DFT results

calcium magnesium nitride (CaMg₂N₂) in P3̄m1 by PBEsol -> volumetric mass density 2.976 g/cm³, average nearest-neighbour interatomic distance 2.209 Å, a 3.528 Å, c-axis lattice parameter 6.043 Å, ⟨dNN⟩ (N site, 7-fold coordination) 2.341 Å [measured: a = 3.54, c = 6.091 Å]
SnSi5C6 in P3m1 by PBE -> volumetric mass density 3.998 g/cm³, average nearest-neighbour interatomic distance 1.910 Å, a 3.182 Å, c-axis lattice parameter 15.69 Å, ⟨dNN⟩ (Sn site, 4-fold coordination) 2.098 Å
scandium aluminate (ScAlO₃) in Imma by r2SCAN -> volumetric mass density 4.197 g/cm³, average nearest-neighbour interatomic distance 1.914 Å, a 5.120 Å, b-axis length 7.393 Å, c-axis lattice parameter 5.015 Å, ⟨dNN⟩ (Sc site, 5-fold coordination) 2.134 Å [measured: ScAlO3 (perovskite, Pnma): density = 4.28 g/cm³]
Ba2ZnAs2 in Ibam by PBEsol -> volumetric mass density 5.495 g/cm³, average nearest-neighbour interatomic distance 2.829 Å, a 6.823 Å, b-axis length 13.35 Å, c-axis lattice parameter 6.502 Å, ⟨dNN⟩ (As site, 2-fold coordination) 2.574 Å [measured: a = 6.878, b = 13.399, c = 6.541 Å (200 K, diffraction, on the paper's own axes)]
CuPt-type Ga₂AsSb by PBE -> volumetric mass density 5.183 g/cm³, average nearest-neighbour interatomic distance 2.544 Å, a 4.238 Å, c-axis lattice parameter 20.77 Å, ⟨dNN⟩ (Ga site, 4-fold coordination) 2.597 Å
antiperovskite GaMn₃C in Pm3̄m, alternating spin-up and spin-down (111) planes by PBEsol -> volumetric mass density 7.619 g/cm³, average nearest-neighbour interatomic distance 2.036 Å
C15 V₂Zr, -2.4% biaxial strain parallel to (001) by r2SCAN -> volumetric mass density 6.505 g/cm³, average nearest-neighbour interatomic distance 2.684 Å, shortest Zr nearest-neighbour distance 2.989 Å, longest Zr bond length in the first coordination shell 3.179 Å, εzz (z normal to the (001) plane) 4.834 % [measured: unstrained V2Zr (Fd-3m): density = 6.4 g/cm³]
Na₂Rb₂Se₃S₃ in Cm by PBE -> volumetric mass density 3.106 g/cm³, average nearest-neighbour interatomic distance 2.635 Å, a 11.34 Å, b-axis length 7.322 Å, c-axis lattice parameter 7.085 Å, β (conventional cell) 91.06 °
chalcopyrite CuGaTe2 in I-42d by PBEsol -> volumetric mass density 6.014 g/cm³, average nearest-neighbour interatomic distance 2.568 Å, a 5.989 Å, c-axis lattice parameter 11.96 Å, ⟨dNN⟩ (Cu site, 4-fold coordination) 2.543 Å [measured: density = 5.99 g/cm³ (chalcopyrite), a = 6.019, c = 11.931 Å (polycrystal, 99% dense, powder XRD)]
AgAlSe2 in Pm by PBEsol -> volumetric mass density 5.486 g/cm³, average nearest-neighbour interatomic distance 2.528 Å, a 6.925 Å, b-axis length 7.313 Å, c-axis lattice parameter 7.004 Å, β (conventional cell) 91.69 ° [measured: AgAlSe2 (chalcopyrite, I-42d): density = 5.07 g/cm³ (X-ray)]
Hg₂GeSe₄ in Fmm2 by LDA -> volumetric mass density 7.035 g/cm³, average nearest-neighbour interatomic distance 2.446 Å [measured: Hg2GeSe4 (low-temperature tetragonal, I-4): density = 7.223 g/cm³ (298 K, calculated from lattice parameters, X-ray)]
VHf₂TiO₈ in P2 by PBEsol -> volumetric mass density 6.527 g/cm³, average nearest-neighbour interatomic distance 1.933 Å, a 5.446 Å, b-axis length 5.463 Å, c-axis lattice parameter 5.675 Å, β (conventional cell) 118.4 °
scandium tantalate (ScTaO₄) in C2/c by PBEsol -> volumetric mass density 7.382 g/cm³, average nearest-neighbour interatomic distance 1.944 Å, a 6.734 Å, b-axis length 10.54 Å, c-axis lattice parameter 4.921 Å, β (conventional cell) 131.7 °
tin carbide (SnC) in P6₃/mmc by rev-vdW-DF2 -> volumetric mass density 5.198 g/cm³, average nearest-neighbour interatomic distance 2.080 Å, a 3.602 Å, c-axis lattice parameter 7.433 Å, ⟨dNN⟩ (Sn site, 3-fold coordination) 2.080 Å
Fe₂LaP₂ in I4/mmm by PBE -> volumetric mass density 6.526 g/cm³, average nearest-neighbour interatomic distance 2.392 Å, a 3.817 Å, c-axis lattice parameter 10.92 Å, ⟨dNN⟩ (Fe site, 4-fold coordination) 2.201 Å [measured: a = 3.838, c = 11.006 Å (295 K)]
PbNaI₃ in Pm3̄m by PBEsol -> volumetric mass density 4.255 g/cm³, average nearest-neighbour interatomic distance 3.357 Å, a 6.201 Å, ⟨dNN⟩ (Na site, 12-fold coordination) 4.385 Å
Ta₃Nb₂ in I4/mmm by r2SCAN -> volumetric mass density 13.41 g/cm³, average nearest-neighbour interatomic distance 2.858 Å, a 3.305 Å, c-axis lattice parameter 16.52 Å, ⟨dNN⟩ (Ta site, 8-fold coordination) 2.866 Å
MoW₂TaTe₈ in Pmm2 by r²SCAN+rVV10 -> volumetric mass density 8.815 g/cm³, average nearest-neighbour interatomic distance 2.735 Å, a 3.586 Å, b-axis length 14.10 Å, c-axis lattice parameter 6.206 Å, ⟨dNN⟩ (Te site, 3-fold coordination) 2.744 Å
AlInN₂ in P3m1 by PBEsol -> volumetric mass density 5.463 g/cm³, average nearest-neighbour interatomic distance 1.953 Å, a 3.307 Å, c-axis lattice parameter 5.449 Å, shortest distance between indium and a neighbouring atom 2.095 Å
A15 AuNb₃, +1.5% [110] uniaxial strain by PBEsol -> volumetric mass density 11.39 g/cm³, average nearest-neighbour interatomic distance 2.662 Å, shortest Nb nearest-neighbour distance 2.581 Å, longest Nb bond length in the first coordination shell 3.213 Å, average transverse strain -0.551 %
WNbTa₂Se₈ in P2/m by PBE -> volumetric mass density 8.033 g/cm³, average nearest-neighbour interatomic distance 2.553 Å, a 5.843 Å, b-axis length 3.434 Å, c-axis lattice parameter 13.09 Å, β (conventional cell) 90.09 °
NiCo₅Ta₂Ti₂ in P4/mmm by PBE -> volumetric mass density 10.17 g/cm³, average nearest-neighbour interatomic distance 2.565 Å, a 3.061 Å, c-axis lattice parameter 14.14 Å, ⟨dNN⟩ (Ta site, 9-fold coordination) 2.597 Å
Sn₄PbTe₅ in I4/mmm by r2SCAN -> volumetric mass density 6.662 g/cm³, average nearest-neighbour interatomic distance 3.175 Å, a 4.533 Å, c-axis lattice parameter 32.02 Å, ⟨dNN⟩ (Te site, 6-fold coordination) 3.204 Å
WVNbSe₈ in Cm by PBEsol -> volumetric mass density 4.930 g/cm³, average nearest-neighbour interatomic distance 2.323 Å, a 22.35 Å, b-axis length 4.754 Å, c-axis lattice parameter 6.084 Å, β (conventional cell) 90.89 °